First-principles data

We ran DFT (PBE) on CdMnO2 (space group R-3m) (+1.2% biaxial strain in the (0001) plane) and found that its strain normal to the (0001) plane is -1.255 %. We ran DFT (PBEsol) on an ultrathin sheet of InCuP2Se6 (+2% uniaxial strain along a shortest lattice vector, other dimensions held) and found that its mean distance to the nearest neighbour is 2.304 Å, its height between the outermost atoms is 3.361 Å, its shortest distance from Se to its first shell of neighbours is 2.209 Å and its longest distance from Se to its first shell of neighbours is 2.214 Å. We ran rigid-ion Morse (force field) on ZnMgO2 (space group P-4m2) (+1.5% biaxial strain in the (001) plane) and found that its volume is 11.9 Å³ per atom. We ran PBE+D3(BJ) on WSSe (space group P-3m1) (-1.5% uniaxial strain along [11-20]) and found that its lattice constant a is 3.211 Å, its lattice constant c is 12.50 Å, its density is 8.857 g/cm³, its mean distance to the nearest neighbour is 2.445 Å, its shortest distance from S to its first shell of neighbours is 2.405 Å and its longest distance from S to its first shell of neighbours is 2.416 Å. When Pd (space group Im-3m) is calculated with PET-MAD-S 1.6 (machine-learned potential), the energy relative to the hcp structure is 13.88 meV/atom. When Ga3AlN4 (space group P-43m) (+1% uniaxial strain along [111]) is calculated with GFN1-xTB (tight binding), the energy relative to the unstrained cell is 0.659 meV/atom and the uniaxial stress, positive in tension is 1.659 GPa. When ZnO (+1.5% uniaxial strain along [11-20]) is calculated with GW (G0W0 from PBE), the theoretical band gap is 1.95 eV. Measurements on unstrained ZnO (P63mc) find a band gap of 3.37 eV (300 K). We ran PET-OMat-S (machine-learned potential) on w-BN (-1% biaxial strain in the (10-10) plane) and found that its volume is 5.9 Å³ per atom. As measured, unstrained BN (F-43m) has a volume of 5.91 Å³/atom (diffraction).